Simulation summary

Compound & Space group & System & Theory & Remark & Result & measured \\
\hline
Cs2GeCl5I & I4mm & - & HSE & - & mean atomic volume 35 A^3/atom & - \\
Pt₃Zn & No. 139 & - & GGA-PBEsol & - & lowest Γ-point phonon frequency excluding acoustic modes (imaginary reported as negative) 89.19 cm^-1 & - \\
TaRu & No. 62 & - & rev-vdW-DF2 & - & density of states within about 0.2 eV of the Fermi energy 0.809 states/eV per atom & - \\
Hf₂ZrCN₂ & No. 156 & -1.5% uniaxial strain along [11-20] & GGA-PBEsol & - & calculated energy band gap 0.0 eV & - \\
Zn₃HgS₄ & No. 38 & - & r²SCAN & - & Γ-point frequency of the computational cell's topmost phonon branch 343.6 cm^-1; mixing enthalpy with respect to P42/mnm ZnS and P42/mnm HgS 23.36 meV/atom & - \\
NiAs-type ScTe & - & -1% biaxial strain in the (11-20) plane & LDA & - & mean atomic volume 24 A^3/atom & - \\
Cu₂HgTiS₄ & No. 121 & - & N12 & - & mean atomic volume 20 A^3/atom & - \\
MnTe & No. 36 & - & PBEsol+SOC & - & highest spin moment of any atom 4.026 μB; maximum on-site orbital magnetic moment (absolute value) 0.036 μB & MnTe (hexagonal NiAs type, P63/mmc): ordered moment = 4.8 μB (for Mn, neutron diffraction) \\
CdZn₃Te₄ & No. 115 & - & PET-MAD-S 1.6 (machine-learned potential) & without LO-TO splitting & highest-frequency Γ mode without LO–TO splitting 190 cm^-1 & - \\
MgNbZnNi & F-43m & - & r²SCAN & - & mean atomic volume 15 A^3/atom & - \\
Ga₃Al₂P₂Sb₃ & No. 160 & - & GGA-PBEsol & doubtful: the gap is so narrow that the bands may be crossed or inverted & calculated energy band gap 0.1 eV & - \\
B2 ZrCo & Pm-3m & - & HSE & not the ground state & net spin moment 0.5 μB/atom & - \\
CsSnSb & No. 156 & - & TM & - & heat of formation -0.4 eV per atom & - \\
Rb₂Cu₂HfS₄ & No. 21 & +1.5% uniaxial strain along [001] & GGA-PBEsol & - & lowest Γ-point phonon frequency excluding acoustic modes (imaginary reported as negative) 53.16 cm^-1 & - \\
NbCoGe & P63mc & - & HSE & - & C33 259.5 GPa; C44 112.4 GPa; Hill-averaged Poisson ratio 0.271; isotropic aggregate VP 6.181 km s⁻¹; transverse sound velocity vt of the polycrystalline aggregate 3.465 km s⁻¹; θD from elastic constants 473.6 K & - \\
HfTiSe₂Te₂ & No. 164 & - & optB88-vdW & - & bulk modulus B0 32 GPa & - \\
RhAl₅ & No. 140 & - & HSE & - & density of states within about 0.4 eV of the Fermi energy 0.238 states/eV per atom & - \\
In2Al2PAs3 & R3m & - & GAM & - & mean atomic volume 26 A^3/atom & - \\
In₇Sn₂ & No. 162 & +0.8% biaxial strain in the (11-20) plane & r²SCAN & - & E_strained − E_unstrained 0.606 meV/atom; average in-plane stress (σxx + σyy)/2 (tensile > 0) 0.568 GPa & - \\
HfGa2 & Cmcm & - & HSEsol+SOC & - & density of states within about 0.2 eV of the Fermi energy 0.398 states/eV per atom & - \\
CaCd₂ZnTe₄ & No. 160 & - & HSE & - & mean atomic volume 36 A^3/atom & - \\
SrGeBr & No. 166 & - & r²SCAN & - & mean atomic volume 31 A^3/atom & - \\
FrCu₃S₂ & No. 164 & - & r²SCAN & - & mean atomic volume 28 A^3/atom & - \\
In₂BiSbS₆ & No. 31 & - & PBEsol+D3 & doubtful: it includes the strain energy of another functional's geometry & mixing enthalpy with respect to Pnma InSbS₃ and Pnma InBiS₃ 2.725 meV/atom & - \\